Computed values

With DFT-r2SCAN, we obtain for CuAu-ordered GaAlAs2 (+0.8% uniaxial strain along [001]) a theoretical Eg^dir of 1.516 eV.
Calculations on fluorite-type BaF2 (at 12 GPa) with GW (G0W0@LDA) yield a theoretical Eg^dir of 10.76 eV. When BaF2 (Fm-3m) at ambient pressure is measured, the smallest direct gap is 11.0 eV (far-UV reflectance).
With WC, we obtain for antifluorite Na2Se (+2% biaxial strain in the (110) plane) a theoretical Eg^dir of 1.847 eV.
Calculations on wurtzite MgTe (P6_3mc) with DFT-HSE06 yield a theoretical Eg^dir of 3.277 eV. When it is measured, the band gap is 3.49 eV (β, wurtzite, direct).
With GW (G0W0@PBE), we obtain for cubic Na3SbSe4 (I-43m) (+1.5% biaxial strain in the (001) plane) a theoretical Eg^dir of 2.254 eV.
With PBEsol+D3, we obtain for ZnGeN2 (R-3m) a theoretical Eg^dir of 1.084 eV. When ZnGeN2 (Pna21) is measured, the band gap is 3.2 eV (powder, diffuse reflectance at room temperature).
Calculations on Rb2SiF6 (Fm-3m) with DFT-PBEsol yield a theoretical Eg^dir of 7.274 eV.
Calculations on wurtzite CdS (P6_3mc) with DFT-HSE06 yield a theoretical Eg^dir of 2.275 eV. As measured, it has a band gap of 2.4 eV (295 K).
Calculations on cubic BAs (F-43m) (+2.4% uniaxial strain along [001], other dimensions held) with DFT (LDA) yield a theoretical Eg^dir of 3.118 eV. Measurements on unstrained BAs (F-43m) find a smallest direct gap of 4.12 eV (298 K, ellipsometry).
Calculations on antifluorite Rb2S (at 4 GPa) with WC yield a theoretical Eg^dir of 3.085 eV.
With DFT-PBE, we obtain for chalcopyrite-type ZnGeP2 a theoretical Eg^dir of 1.397 eV. As measured, it has a smallest direct gap of 2.34 eV (chalcopyrite, 298 K, at Gamma).
With DFT-HSE06, we obtain for zinc-blende InP (F-43m) a theoretical Eg^dir of 1.321 eV. Experimentally, it has a band gap of 1.3 eV (sphalerite).
With DFT-HSE06, we obtain for sphalerite (ZnS) (+1% biaxial strain in the (001) plane) a theoretical Eg^dir of 3.404 eV. In experiments on unstrained ZnS (zincblende, F-43m), the band gap is 3.54 eV (300 K, direct).
Calculations on zinc-blende BN (+3.6% uniaxial strain along [001]) with GW (G0W0@PBE) yield a theoretical Eg^dir of 10.66 eV. In the lab, BN (hexagonal (h-BN), P63/mmc) shows a smallest direct gap of 6.45 eV (film, doped, 300 K, photocurrent excitation spectroscopy).
Calculations on KLiSe (P4/nmm) (on the lattice of KLiTe) with DFT-HSE06 yield a theoretical Eg^dir of 2.753 eV.
With PBE0, we obtain for cubic LiI (+1% uniaxial strain along [001]) a theoretical Eg^dir of 6.085 eV. As measured, unstrained LiI (NaCl structure, Fm-3m) has a band gap of 6.1 eV.
With DFT-HSE06, we obtain for SnGeSSe (R3m) (+3% biaxial strain in the (0001) plane) a theoretical Eg^dir of 0.354 eV.
Calculations on Hf2N2S (P-3m1) with HSE06@PBE yield a theoretical Eg^dir of 3.078 eV.
With GW (G0W0@PBEsol), we obtain for SrAs2O6 (P-31m) a theoretical Eg^dir of 6.177 eV.
With DFT (LDA), we obtain for KZnP (P6_3/mmc) a theoretical Eg^dir of 0.982 eV.
With HSE06@PBE, we obtain for zinc-blende BP (F-43m) (+1.5% uniaxial strain along [111], other dimensions held) a theoretical Eg^dir of 4.072 eV. As measured, BP (F-43m) has a smallest direct gap of 4.25 eV (film, photo- and electroreflectance).
Calculations on In4P3As (P-43m) with DFT-PBEsol yield a theoretical Eg^dir of 0.307 eV.
With HSE06@PBE, we obtain for InAl2P2As (I-4m2) (-1.5% biaxial strain in the (001) plane) a theoretical Eg^dir of 2.540 eV.
Calculations on zinc-blende GaAs (+3% biaxial strain in the (111) plane, other dimensions held) with GW (G0W0@PBE) (remark: doubtful: the gap is so narrow that the bands may be crossed or inverted) yield a theoretical Eg^dir of 0.202 eV. Measurements on unstrained GaAs (F-43m) find a band gap of 1.43 eV (bulk).